MgCd2ZnSe4 (Pm) (under 0.5 GPa) was studied in r2SCAN meta-GGA, where its mean atomic volume equals 26.4 Å³ per atom.
Within DFT (PBEsol), Ga2AlN3 (I-4m2) is found to have a mean atomic volume of 11.1 Å³ per atom.
α-PbO2-type tin(IV) oxide was studied in rigid-ion Morse (force field), where its mean atomic volume equals 11.8 Å³ per atom. In the lab, SnO2 (P42/mnm) shows a volume of 11.97 Å³/atom (diffraction).
Ti3Pt (Pm-3n) (-1% (111) biaxial strain) was studied in MS-B86bl, where its mean atomic volume equals 15.7 Å³ per atom. In experiments on unstrained Ti3Pt (Pm-3n), the volume is 15.91 Å³/atom (diffraction).